DFT results

Rb$_{2}$NaCaF$_{6}$ (rubidium sodium calcium fluoride) in Fm$\bar{3}$m, #225 by PET-MAD-S 1.6 (machine-learned potential) (remark: without LO-TO splitting) → highest optical phonon frequency at Γ 417 cm-1
Ta$_{2}$V$_{3}$ intermetallic in Fmmm, #69, at 12 GPa by PBEsol (remark: without LO-TO splitting) → highest optical phonon frequency at Γ 278 cm-1
InVO4 in Pnc2 by PBEsol (remark: without LO-TO splitting) → highest optical phonon frequency at Γ 862 cm-1 [experiment: InVO4 (Cmcm): highest zone-centre phonon = 918 cm⁻¹ (Raman)]
Pd7Au in Fm-3m by HSE06 (remark: without LO-TO splitting) → highest optical phonon frequency at Γ 215 cm-1
Zn$_{3}$V$_{2}$O$_{8}$ (zinc vanadium oxide) in P$\bar{1}$, #2 by r2SCAN (remark: without LO-TO splitting) → highest optical phonon frequency at Γ 908 cm-1
CdHg$_{2}$Zn$_{2}$Te$_{5}$ (cadmium mercury zinc telluride) in Imm2, #44 by r2SCAN (remark: without LO-TO splitting) → highest optical phonon frequency at Γ 177 cm-1
Nb2WB6 in R-3m, on the lattice of Mo2WB6 by r2SCAN (remark: without LO-TO splitting) → highest optical phonon frequency at Γ 873 cm-1
YSO in Cmce, #64 by HSE06 (remark: without LO-TO splitting) → highest optical phonon frequency at Γ 578 cm-1
Mg4SSeTe2 in P3m1, #156 by r2SCAN (remark: without LO-TO splitting) → highest optical phonon frequency at Γ 369 cm-1
HgTe (mercury telluride) in F$\bar{4}$3m, #216, +1.2% biaxial strain in the (001) plane by PET-MAD-S 1.6+D3(BJ) (machine-learned potential) (remark: without LO-TO splitting) → highest optical phonon frequency at Γ 105 cm-1 [experiment: HgTe (zinc blende, F-43m): highest zone-centre phonon = 116 cm⁻¹ (film, 1.5 K, resonant Raman scattering)]
Y$_{5}$InN$_{6}$ (yttrium indium nitride) in P2/m, #10 by HSE06 (remark: without LO-TO splitting) → highest optical phonon frequency at Γ 592 cm-1
BaGe$_{2}$ (barium germanide) in P$\bar{3}$m1, #164, on the lattice of BaSi2 by MACE-MPA-0 (machine-learned potential) (remark: without LO-TO splitting) → highest optical phonon frequency at Γ 216 cm-1
Ba$_{3}$Sc$_{2}$ZrO$_{9}$ (barium scandium zirconium oxide) in P$\bar{3}$m1, #164 by r2SCAN (remark: without LO-TO splitting) → highest optical phonon frequency at Γ 708 cm-1
NaAgHgGeSSe$_{3}$ in P1, #1, +2% biaxial strain in the (010) plane by r2SCAN (remark: without LO-TO splitting) → highest optical phonon frequency at Γ 359 cm-1
Li$_{2}$CdI$_{4}$ (lithium cadmium iodide) in P$\bar{4}$2m, #111, +1.2% biaxial strain in the (001) plane by r²SCAN+D3(BJ)-ATM (remark: without LO-TO splitting) → highest optical phonon frequency at Γ 310 cm-1
Cu2Zn4GeSi in P-6m2 by PBEsol (remark: without LO-TO splitting) → highest optical phonon frequency at Γ 279 cm-1
TiNbGaAl intermetallic in Pmmm, #47, -1% biaxial strain in the (100) plane by r2SCAN (remark: without LO-TO splitting) → highest optical phonon frequency at Γ 339 cm-1
In$_{2}$Ga$_{2}$PSb$_{3}$ in P3m1, #156, +1.6% uniaxial strain along [0001], other dimensions held by r2SCAN (remark: without LO-TO splitting) → highest optical phonon frequency at Γ 304 cm-1
SSeTe4Zn6 in I222, (010) plane strained biaxially by -0.8% by r2SCAN (remark: without LO-TO splitting) → highest optical phonon frequency at Γ 267 cm-1
BaCoPtP$_{2}$ (barium cobalt platinum phosphide) in I$\bar{4}$m2, #119, on the lattice of BaCoNiP2 by SevenNet-l3i5 (machine-learned potential) (remark: without LO-TO splitting) → highest optical phonon frequency at Γ 356 cm-1
anti-CdCl2-type Y$_{2}$C by PET-OMat-S (machine-learned potential) (remark: without LO-TO splitting) → highest optical phonon frequency at Γ 376 cm-1
MnPb in P213 by r2SCAN (remark: without LO-TO splitting) → highest optical phonon frequency at Γ 143 cm-1
Sc$_{2}$PdCuAl$_{4}$ intermetallic in Amm2, #38 by PBEsol (remark: without LO-TO splitting) → highest optical phonon frequency at Γ 381 cm-1
LaInS$_{2}$ (lanthanum indium sulfide) in R$\bar{3}$m, #166 by HSE06 (remark: without LO-TO splitting) → highest optical phonon frequency at Γ 239 cm-1
RhPtGe (rhodium platinum germanide) in F$\bar{4}$3m, #216 by PBEsol (remark: without LO-TO splitting) → highest optical phonon frequency at Γ 248 cm-1
SrPd in R-3m by PBEsol (remark: without LO-TO splitting) → highest optical phonon frequency at Γ 207 cm-1
CsCaP (cesium calcium phosphide) in P4/nmm, #129, +0.5% biaxial strain in the (001) plane by r²SCAN+D4 (remark: without LO-TO splitting) → highest optical phonon frequency at Γ 244 cm-1
TiRhZn intermetallic in P$\bar{3}$m1, #164 by MACE-MPA-0 (machine-learned potential) (remark: without LO-TO splitting) → highest optical phonon frequency at Γ 227 cm-1
ZrTaSi in Fmmm by PBEsol (remark: without LO-TO splitting) → highest optical phonon frequency at Γ 396 cm-1
Y3PS2 in Immm by SevenNet-l3i5 (machine-learned potential) (remark: without LO-TO splitting) → highest optical phonon frequency at Γ 288 cm-1
Ba$_{3}$SSe$_{2}$ in P$\bar{3}$m1, #164 by PBEsol (remark: without LO-TO splitting) → highest optical phonon frequency at Γ 204 cm-1
Pb4SSe2Te in Cmmm by SevenNet-0 (machine-learned potential) (remark: without LO-TO splitting) → highest optical phonon frequency at Γ 149 cm-1